Calculations on MnCO3 in P2/c with r2SCAN+U yield a volume per atom of 10.7 Å^3/atom. Experimentally, MnCO3 (R-3c) has a volume of 10.29 Å³/atom (295 K, diffraction).
Calculations on Sc<sub>4</sub>As<sub>3</sub>S in Cmmm, orthorhombic with linear response in r2SCAN yield an electron-phonon coupling constant λ of 0.19.